Calculated properties

Crystal, Space group, Case, Functional, Remark, Result, lab value
Hf3VS8, P-3m1, +1% biaxial strain parallel to (0001), rVV10, -, strain normal to the (0001) plane -0.661 %, -
TaV2CN2, Amm2, -, r2SCAN meta-GGA, -, density of states within about 0.2 eV of the Fermi level 0.587 states/eV per atom, -
ordered Y2Ga0.5Al0.5Sb3, Pm, -, PET-OMat-S (machine-learned potential), -, lowest optical phonon at the zone centre (negative if imaginary) 27.09 cm⁻¹, -
AlGa5N6, P-6m2, -, GFN1-xTB (tight binding), doubtful: it relaxed to a cell whose proportions differ from the given one's by over 8%, lowest optical phonon at the zone centre (negative if imaginary) -46.89 cm⁻¹, -
YbMg2, P63/mmc, -, DFT (PBEsol), -, density 4.505 g/cm³; mean distance to the nearest neighbour 3.212 Å; mean distance from the Yb site to its 16 nearest neighbours 3.636 Å, -
CsSnBrI2 perovskite, P4/mmm, -0.75% biaxial strain parallel to (001), rev-vdW-DF2, -, "mean in-plane stress, positive in tension -0.351 GPa", -
MoO3, -, sheet, HSE06@PBE, -, electron affinity 6.34 eV, -
L10 NiFe, -, -, r2SCAN meta-GGA, doubtful: it includes the strain energy of another functional's geometry, formation energy -0.09 eV per atom, -
Si9C, Cm, -, GFN1-xTB (tight binding), -, elastic Debye temperature 595.6 K, -
Li2CoMn3O8, R3m, +1% biaxial strain parallel to (0001), DFT (PBEsol), -, volume 9.5 Å³ per atom, -
Hf3ZrO8, C2/m, -2% biaxial strain in the (001) plane, r²SCANh, -, calculated band gap 5.36 eV, -
CoPtAl2, Fm-3m, fixed CoNiAl2 cell, DFT (PBE), -, density of states within about 0.2 eV of the Fermi level 0.357 states/eV per atom; mean Fermi velocity 5.592 10⁵ m/s; spin polarisation near the Fermi level -3.32 %; shear modulus (Hill average) 103.2 GPa; Young's modulus (Hill average) 275.7 GPa; elastic constant C11 358.4 GPa, -
Pb2CrN2, I4/mmm, -, rev-vdW-DF2, -, volume 19.4 Å³ per atom, -
cubic PbHfO3, Pm-3m, -, MACE-MPA-0 (machine-learned potential), -, formation energy -2.71 eV per atom, -
HfO2, Pca21, +2% biaxial strain parallel to (001), DFT (PBEsol), doubtful, energy relative to the unstrained cell 12.11 meV/atom, -
GeSi7C8, P3m1, -, PET-OMAD-S (machine-learned potential), -, elastic constant C44 145.2 GPa; Poisson's ratio (Hill average) 0.179; Vickers hardness (empirical estimate) 25.67 GPa; longitudinal speed of sound in a polycrystal 11.00 km/s; transverse speed of sound in a polycrystal 6.874 km/s; elastic Debye temperature 1028 K, -
ordered In0.25Ga0.25Al0.5P0.75As0.25, Pmm2, -, PET-MAD-S 1.6 (machine-learned potential), -, volume 22.3 Å³ per atom, -
Gd2Co12P7, P-6, -, PBE+U, -, "calculated gap between filled and empty bands at the mesh's k-points, which can be wider than the band gap (0 if under 0.1 eV) 0.00 eV", -
GeSi3, P-4m2, -, GW (G0W0 from LDA), -, calculated smallest direct gap 1.155 eV, -
hexagonal Na3P, P63/mmc, -, DFT-LDA, without LO-TO splitting, highest zone-center phonon frequency 247 cm⁻¹, -
ZrN, P63/mmc, -1% biaxial strain parallel to (11-20), DFT-LDA, without LO-TO splitting, highest zone-center phonon frequency 681 cm⁻¹, -
Ge4SSe3, Pm, -1% uniaxial strain along [001], DFT-LDA, -, volume 20.9 Å³ per atom, -
orthorhombic NiGe, Pnma, -, DFT (PBE), -, volume 13.8 Å³ per atom, volume 13.40 Å³/atom (diffraction)
fcc Mo, -, -, DFT (PBE), -, volume 16.0 Å³ per atom, Mo (Im-3m): volume 15.57 Å³/atom (diffraction)